Calculated properties

Li2MnFeO4 (space group P2), -0.5% biaxial strain in the (001) plane by PBEsol → highest spin magnetic moment among all atomic sites 3.694 μ_B
O3-NaCrO2 (space group R-3m), on the lattice of NaMoO2 by PBE → highest spin magnetic moment among all atomic sites 3.043 μ_B
Ca7CoPt2O12 (space group C2) by PBE+U → highest spin magnetic moment among all atomic sites 2.690 μ_B
Pb3CoRhO6 (space group C2/c) by r2SCAN → highest spin magnetic moment among all atomic sites 2.710 μ_B
Na2H4NiSe2O10 (space group P-1), -1% biaxial strain in the (100) plane by mBJ → highest spin magnetic moment among all atomic sites 1.839 μ_B
LaO₆RuSc₂ (space group R3), [0001], [11̄00] shear strain component = +6.75% by PBEsol → highest spin magnetic moment among all atomic sites 0.580 μ_B, strain-induced change in total energy 7.824 meV/atom, tangential stress 3.045 GPa
Ba2LiOsO6 (space group Fm-3m), +1.5% biaxial strain in the (111) plane by PBEsol (remark: doubtful: the smearing may have much effect on the result) → highest spin magnetic moment among all atomic sites 0.000 μ_B
CrI2 (space group P21) by HSE06 → highest spin magnetic moment among all atomic sites 3.814 μ_B; vs expt.: CrI2 (Cmc21): ordered moment = 2.95 μB (for Cr, 8 K, time-of-flight neutron powder diffraction)
GdNiTl₄ (space group Cmcm) by PBE+U → highest spin magnetic moment among all atomic sites 6.960 μ_B
Gd₂O₂Se (space group P3̄m1) by HSE06 → highest spin magnetic moment among all atomic sites 6.871 μ_B
Fe3AsO4F3 (space group R3) by PBE+U → highest spin magnetic moment among all atomic sites 3.750 μ_B
Co₂O₁₀RbTa₃ (space group P4/mmm) by r2SCAN → highest spin magnetic moment among all atomic sites 2.700 μ_B
F₆Mn₃O₆P₄ (space group I4̄3m) by PBE+U → highest spin magnetic moment among all atomic sites 4.660 μ_B
cubic F₆FeKRb₂ by PBE → highest spin magnetic moment among all atomic sites 3.904 μ_B
Mn₃O₁₆P₄V (space group Pm) by PBE+U → highest spin magnetic moment among all atomic sites 4.560 μ_B
Ba₂Ge₃Mn₅O₁₈ (space group P6̄) by r2SCAN → highest spin magnetic moment among all atomic sites 3.040 μ_B
CdO₆ReSr₂ (space group Fm3̄m) by PBEsol → highest spin magnetic moment among all atomic sites 0.674 μ_B
CoF₃K (space group P4/mmm) by PBEsol → highest spin magnetic moment among all atomic sites 2.633 μ_B; vs expt.: ordered moment = 3.33 μB (powder, for Co, neutron diffraction)
perovskite F₃MnRb by PBE → highest spin magnetic moment among all atomic sites 4.117 μ_B
EuMnO₄Si (space group P2₁2₁2₁) by PBE+U → highest spin magnetic moment among all atomic sites 6.720 μ_B
CeAgCuGe2 (space group I-4m2), +1% biaxial strain in the (001) plane by r2SCAN → highest spin magnetic moment among all atomic sites 0.915 μ_B
GdN₂Y (space group P6̄m2), pressure: 15 GPa by revPBE → highest spin magnetic moment among all atomic sites 6.880 μ_B
Ga₂MnSe₄ (space group I4̄2m) by r2SCAN → highest spin magnetic moment among all atomic sites 4.250 μ_B; vs expt.: Ga2MnSe4 (I-4): ordered moment = 4.8 μB (for Mn, neutron powder diffraction at 4.2 and 3 K)
FeKLi₂O₃ (space group Cmcm) by PBE+U → highest spin magnetic moment among all atomic sites 4.110 μ_B
Fe2B (space group I4/mcm) by LDA → highest spin magnetic moment among all atomic sites 1.099 μ_B; vs expt.: ordered moment = 1.9 μB (tetragonal CuAl2-type, for Fe)
FeLaO₃ (space group P3m1) by HSE06 → highest spin magnetic moment among all atomic sites 4.145 μ_B; vs expt.: FeLaO3 (Pnma): ordered moment = 4.6 μB (for Fe)
NiPt (space group R3̄m), spins antiparallel between neighbouring (112̄0) planes by PBEsol → highest spin magnetic moment among all atomic sites 0.000 μ_B, total energy relative to the FM-initialised calculation 45.99 meV per Ni atom; vs expt.: Ni0.5Pt0.5 (alloy, Fm-3m): ordered moment = 0.28 μB (for Ni, magnetic diffuse neutron scattering)
CsNiSiO4 (space group P31c) by r2SCAN → highest spin magnetic moment among all atomic sites 2.000 μ_B
Al₄CrLa (space group Pmma) by PBE → highest spin magnetic moment among all atomic sites 2.140 μ_B
La₂MnO₄ (space group P4₂/ncm) by PBE+U → highest spin magnetic moment among all atomic sites 4.510 μ_B
MoReS₃Se (space group P3m1), ε_biax = +3.6% in the (0001) plane, all other strains zero by PBE → highest spin magnetic moment among all atomic sites 0.499 μ_B
FeSO3F (space group P21/c) by r2SCAN → highest spin magnetic moment among all atomic sites 4.170 μ_B